Computed values

Compound, Space group, Case, Theory, Remark, Result, expt.
NiCuSb2, P-3m1, "(10-10) surface, 3.5 Å film", r²SCAN, -, density of states N(E) averaged over approximately EF ± 0.2 eV 0.415 states/eV per atom, -
(11-20)-oriented alpha-Bi surface, -, 13.6-Å-thick slab, PBE+D3(BJ), doubtful: it includes the strain energy of another functional's geometry, surface energy γ 0.68 J m⁻², "Bi (phase not stated): mean surface energy 0.55 J/m² (523 K, approximate value)"
MnP-type PtSi, -, -, SevenNet-l3i5 (machine-learned potential), -, volume 15.4 Å³ per atom, volume 14.79 Å³/atom (diffraction)
trigonal HfMoCN, "P3m1, #156", "neutral antisite N on the C sublattice (N_{C}), 36-atom host supercell", r2SCAN+SOC, -, density of states N(E) averaged over approximately EF ± 0.4 eV 0.365 states/eV per atom, -
PtSe2, -, 2D sheet, GGA-PBEsol, -, electron affinity (EA) 4.35 eV, -
(110)-oriented tetragonal Hf2TiN3 surface, "I4/mmm, #139", 8.9-Å-thick slab, PET-MAD-S 1.6 (machine-learned potential), -, surface energy γ 1.42 J m⁻², -
(10-10)-oriented InN surface, -, 15.5-Å-thick slab, HSE, -, electron affinity (EA) 4.87 eV, InN (P63mc): electron affinity 5.8 eV
trigonal TaNbSi2C4, "P3m1, #156", "Ga substituting for Si (Ga_{Si}) (site 1 of 2), substituted fraction x = 1/8", GGA-PBEsol, -, density of states N(E) averaged over approximately EF ± 0.4 eV 0.335 states/eV per atom, -
ferroelectric orthorhombic ZrO2, -, -, MACE-MPA-0 (machine-learned potential), -, volume 11.8 Å³ per atom, volume 11.28 Å³/atom (diffraction)
rhombohedral GeSe, -, "neutral Ge vacancy (V_{Ge}), supercell of 32 atoms, under germanium-rich conditions", r²SCAN, doubtful: it includes the strain energy of another functional's geometry, formation enthalpy 0.18 eV, -
(100)-oriented monoclinic FeCo2Ni2 surface, "C2/m, #12", 7.1-Å-thick slab, GGA-PBEsol, -, magnetic moment 1.52 Bohr magnetons per atom, -
monoclinic K6Si2O7, "P21/c, #14", "neutral K vacancy (V_{K}) (site 2 of 3), supercell size: 30 atoms, reference: pure elements", r²SCAN, -, formation enthalpy 3.61 eV, -